[r2SCAN+D3(BJ)] tetradymite-type Bi2Se2Te: calculated Eg^dir = 1.004 eV; vs measured: Bi2Se2Te (alloy, R-3m): band gap 0.25 eV (ARPES at 10-80 K)
[B3PW91] HfSiO4 [I41/amd], +1.5% uniaxial strain along [001]: calculated Eg^dir = 7.861 eV, strain energy = 2.864 meV per atom, uniaxial stress (tension positive) = 5.827 GPa